crystal & symmetry & system & experiment & functional & remark & result \\
\hline
ordered Mg$_{0.5}$Cd$_{0.5}$O & P4/mmm, no. 123 & - & - & SevenNet-l3i5 (machine-learned potential) & - & Debye temperature from elastic constants 468.0 K \\
InSbSe$_3$ & - & 2D form & - & DFT-r2SCAN & doubtful & E$_{vac}$ − E$_{CBM}$ 5.08 eV \\
bcc Fe & Im-3m & (111) surface, 14.6 Å film & work function 4.81 eV ((111) face) & DFT-PBE & - & WF 3.97 eV \\
TaSiC2 & R3m & neutral Ta vacancy, 28-atom cell, from the pure elements & - & LAK & doubtful: it includes the strain energy of another functional's geometry & ΔE$_f$ 2.82 eV \\
(11-20)-oriented ordered In$_{0.5}$Ga$_{0.5}$N surface & P3m1, no. 156 & t$_{film}$ = 8.4 Å & - & DFT-PBEsol & - & mean nearest-neighbour distance 1.958 angstrom; distance between the top and bottom atomic planes of the slab 7.058 angstrom; shortest interatomic distance 1.849 angstrom \\
TiS & P63/mmc & (10-10) surface, 11.1 Å film & - & DFT-PBEsol & - & WF 4.02 eV \\
YAlN2 & R-3m & Zn substituting for Y, 1 in 7 & - & PBE0 & - & calculated largest spacing between adjacent energy levels near the Fermi level 2.192 eV; calculated electronic gap between occupied and empty levels 0.000 eV \\
P-AuBr & - & 2D form, thickness of 3 layers & - & HSE06@PBE & - & VBM depth below vacuum 5.74 eV \\
CaH$_2$O$_2$ & - & F$_{\mathrm{O}}$ in a sheet, 12.5% F doping & - & HSE06@PBE & - & calculated largest spacing between adjacent energy levels near the Fermi level 5.543 eV; calculated electronic gap between occupied and empty levels 5.543 eV; total spin moment per cell 1 μB; highest spin moment of any atom 0.262 μB \\
AlGa$_5$N$_6$ & R3, no. 146 & Zn$_{\mathrm{Ga}}$ (site 3 of 3), 1 in every 10 substituted & - & DFT-PBE & - & calculated largest spacing between adjacent energy levels near the Fermi level 1.975 eV; calculated electronic gap between occupied and empty levels 0.000 eV \\
TiZrHfY & Cm, no. 8 & - & - & PW91 & - & calculated bandgap energy 0.00 eV \\
(11-20)-oriented O3-ScNaO$_2$ surface & - & t$_{film}$ = 7.9 Å & - & PET-OMat-S (machine-learned potential) & - & surface energy γ 1.44 J/m² \\
SnTiSe & P3m1, no. 156 & Cl$_{\mathrm{Se}}$, 1 in every 9 substituted & - & DFT-PBEsol & - & a 3.328 angstrom; unit-cell parameter c 6.348 angstrom; average bond length at the dopant site (3 nearest neighbors) 2.391 angstrom; lattice volume change on a per-atom basis -0.122 % \\
(110)-oriented GaLiO$_2$ surface & P4/mmm, no. 123 & t$_{film}$ = 4.2 Å & bulk GaLiO2 (Pna21): band gap 5.6 eV (powder, optical band gap) & HSE06@PBE & - & calculated bandgap energy 2.78 eV \\
BiSbTeSe$_2$ & R3m, no. 160 & - & - & DFT (LDA) & - & heat of formation -0.28 eV/atom \\
Pd$_6$Ge$_2$Si & P3, no. 143 & As$_{\mathrm{Ge}}$ (9-fold site), 1 in every 6 substituted & - & DFT-PBEsol & - & electronic DOS in a window of about ±0.4 eV centered on the Fermi energy 0.190 states/eV per atom \\
HfZrTi2O8 & I-4 & - & - & DFT-PBE & - & heat of formation -3.22 eV/atom \\
SnPbO$_2$ & P4/nmm, no. 129 & 2D form, number of layers: 1 & - & HSE06@PBE & - & calculated bandgap energy 3.42 eV \\
ordered Cs$_{0.5}$Rb$_{0.5}$SbO$_3$ & Fm-3m, no. 225 & - & - & DFT-PBEsol & - & density ρ 6.775 g cm⁻³; mean nearest-neighbour distance 2.214 angstrom; a 8.178 angstrom; mean interatomic distance between cesium and its 12 nearest neighbouring atoms 2.891 angstrom; mean interatomic distance between rubidium and its 12 nearest neighbouring atoms 2.891 angstrom \\
NiCo$_3$Si$_8$ & I4/mmm, no. 139 & Co$_{\mathrm{i}}$ (q = 0), 24-atom cell, chemical potentials of the pure elements & - & revPBE & doubtful: it includes the strain energy of another functional's geometry & ΔE$_f$ 0.02 eV \\
(11-20)-oriented Si$_2$CGe surface & P3m1, no. 156 & t$_{film}$ = 3.4 Å & - & DFT-r2SCAN & doubtful: it includes the strain energy of another functional's geometry & surface energy γ 0.41 J/m² \\
(10-10)-oriented wurtzite ZnS surface & P6$_3$mc, no. 186 & t$_{film}$ = 13.1 Å & - & DFT-PBE & doubtful: it includes the strain energy of another functional's geometry & surface energy γ 0.38 J/m² \\
antifluorite Na$_2$O & - & - & volume 14.25 Å³/atom (diffraction) & DFT-PBE & - & mean atomic volume 14.6 Å³/atom \\
Mo$_2$WS$_6$ & Cm, no. 8 & 2D form, thickness of 2 layers & - & PBE+D3(BJ) & doubtful & E$_{vac}$ − E$_{CBM}$ 4.23 eV \\
Al$_2$Ga$_2$PNSb$_2$ & P2, no. 3 & - & - & DFT-r2SCAN & - & electronic DOS in a window of about ±0.4 eV centered on the Fermi energy 0.185 states/eV per atom; shear modulus (VRH average) 34.96 GPa; Hill-averaged Young's modulus 91.01 GPa; highest Γ-point phonon frequency of the simulation cell 550.1 cm⁻¹; Poisson's ratio (Voigt–Reuss–Hill average) 0.301; longitudinal sound velocity v$_l$ (polycrystalline) 5.112 km s⁻¹ \\
ordered TiSi$_{0.5}$Ge$_{0.5}$ & P2/m, no. 10 & V$_{\mathrm{Ti}}$ (q = 0), 24-atom cell, chemical potentials of the pure elements & - & DFT-PBEsol & doubtful: it includes the strain energy of another functional's geometry & ΔE$_f$ 2.04 eV \\
(001)-oriented W$_6$Ta surface & C2/m, no. 12 & t$_{film}$ = 21.1 Å & - & DFT (LDA) & doubtful: it includes the strain energy of another functional's geometry & surface energy γ 4.19 J/m² \\
(100)-oriented FeB-type TiSi surface & - & t$_{film}$ = 16.3 Å & - & DFT-PBEsol & doubtful: it includes the strain energy of another functional's geometry & surface energy γ 2.56 J/m² \\
ordered Ta$_{0.25}$Nb$_{0.75}$S$_2$ & - & 2D form & - & DFT-r2SCAN & - & WF 6.21 eV \\
CsAl3 & F222 & Sn substituting for Al (4-fold site), 1 in 18 & - & PET-OMat-S (machine-learned potential) & - & substitution energy -0.47 eV \\
In2BAlSb4 & Pm & - & - & DFT-PBE & - & mean atomic volume 30.0 Å³/atom \\
(110)-oriented zinc-blende BiGa surface & - & t$_{film}$ = 11.2 Å & - & DFT-PBEsol & - & mean nearest-neighbour distance 2.729 angstrom; distance between the top and bottom atomic planes of the slab 9.486 angstrom; shortest interatomic distance 2.710 angstrom \\